Simulation summary

monoclinic BaSe2 (barium diselenide) (C2/c)
functional: GGA-PBE
calculated energy gap: 0.51 eV

SiGe5N8 (I-4)
functional: LDA
calculated energy gap: 2.77 eV

rhombohedral CdSnSeTe (R3m), (11-20) facet, slab thickness = 6.4 Å
functional: LDA
calculated energy gap: 1.24 eV

Na3Sn, (100) film, about 10 Å thick, with cadmium in place of the outermost sodium
functional: PW91
calculated energy gap: 0.00 eV

trigonal CaCd2As2 (P-3m1), (11-20) facet, slab thickness = 6.6 Å
functional: HSE06
calculated energy gap: 0.83 eV

tetragonal PtPd2 (I4/mmm), (001) facet, slab thickness = 17.8 Å
functional: r²SCAN
calculated energy gap: 0.00 eV

Ruddlesden-Popper Ba2PbO4 (I4/mmm)
functional: HSE06@PBE
calculated energy gap: 2.20 eV
experimental value: band gap 1.7 eV (tetragonal, powder)

epsilon-dititanium nitride
functional: WC
calculated energy gap: 0.00 eV

alpha-elemental bismuth
functional: PBE+D4
calculated energy gap: 0.00 eV
experimental value: smallest direct gap 0.01 eV (semimetal, gap at L point, approximate)

rock-salt strontium sulphide, (001) facet, slab thickness = 12.1 Å
functional: GGA-PBEsol
calculated energy gap: 2.45 eV
experimental value: bulk SrS (rock salt, Fm-3m): band gap 4.3 eV (indirect)

orthorhombic ordered Al0.5Ga0.5Sb0.25As0.75 (Cmm2)
functional: r²SCAN
calculated energy gap: 0.75 eV

rutile stannic oxide (P42/mnm), (001) facet, slab thickness = 8.0 Å
functional: GGA-PBEsol
calculated energy gap: 0.54 eV
experimental value: bulk SnO2 (rutile, P42/mnm): band gap 3.8 eV (powder, UV-vis-NIR diffuse reflectance)

NbV2SnO8 (Immm)
functional: GGA-PBEsol
calculated energy gap: 0.00 eV

phenacite-type germanium(IV) nitride, (0001) facet, slab thickness = 7.7 Å
functional: GGA-PBEsol
calculated energy gap: 0.84 eV

monoclinic AgSbS3 (C2/m)
functional: HSE06@PBE
calculated energy gap: 1.84 eV

cubic Cs2PtI6 (cesium hexaiodoplatinate) (Fm-3m), (111) facet, slab thickness = 6.5 Å
functional: r²SCAN
calculated energy gap: 1.24 eV
experimental value: bulk Cs2PtI6 (Fm-3m): band gap 1.3 eV (powder, experimental gap)

orthorhombic Ti2VC3 (Immm)
functional: GGA-PBEsol
calculated energy gap: 0.00 eV

orthorhombic Sr2Pt2Cd (Immm), (100) facet, slab thickness = 4.5 Å
functional: GGA-PBE
calculated energy gap: 0.00 eV

tetragonal ordered Ga0.2Al0.8P (I-4)
functional: HSE06@PBE
calculated energy gap: 2.36 eV

monoclinic GaAl2Sb3 (Cm), (010) facet, slab thickness = 6.5 Å
functional: GGA-PBEsol
calculated energy gap: 0.00 eV

rock-salt magnesium selenide, (110) facet, slab thickness = 9.7 Å
functional: HSE06@PBE
calculated energy gap: 1.65 eV
experimental value: bulk MgSe (zincblende, F-43m): band gap 4.0 eV

monoclinic InAl2N3 (Cm)
functional: HSE06@PBE
calculated energy gap: 2.82 eV

cubic SrB6 (strontium boride) (Pm-3m)
functional: HSE03
calculated energy gap: 0.24 eV
experimental value: band gap 1.0 eV (cubic hexaboride (CaB6 type), 20 K, ARPES)

tetragonal ordered PbS0.5Se0.5 (P4/nmm), (100) facet, slab thickness = 6.4 Å
functional: HSE06@PBE
calculated energy gap: 1.12 eV
experimental value: bulk PbS0.5Se0.5 (alloy, Fm-3m): band gap 0.33 eV (300 K)

ordered ZrS1.5Te0.375Se0.125, sheet
functional: HSE06
calculated energy gap: 0.53 eV

TlInZr2O6 (Amm2)
functional: r²SCAN
calculated energy gap: 3.15 eV

orthorhombic Cs3BrI2 (Cmmm), (100) facet, slab thickness = 15.7 Å
functional: GGA-PBE
calculated energy gap: 3.40 eV

rhombohedral ordered GaSe0.5S0.5 (R3m), sheet, 3-layer-thick film
functional: RPBE+D3(BJ)
calculated energy gap: 1.40 eV

Sb2Ga2YN5 (I-4m2)
functional: HSE06
calculated energy gap: 0.00 eV

orthorhombic ordered Sc0.6In0.2Al0.2N (Imm2), (010) facet, slab thickness = 4.5 Å
functional: GGA-PBE
calculated energy gap: 1.39 eV

zinc-blende Si0.5Ge0.5 (F-43m), (110) facet, 4.0 Å film with H-terminated surfaces
functional: HSE06@PBE
calculated energy gap: 2.93 eV
experimental value: Si0.5Ge0.5 (alloy, amorphous): optical gap 1.43 eV (film, hydrogenated a-Si,Ge:H, about 50 at.% Ge, magnetron sputtered, Tauc plot)

cerussite (lead(II) carbonate), (001) facet, slab thickness = 17.1 Å
functional: HSE06@PBE
calculated energy gap: 4.96 eV
experimental value: bulk PbCO3 (Pnma): band gap 4.4 eV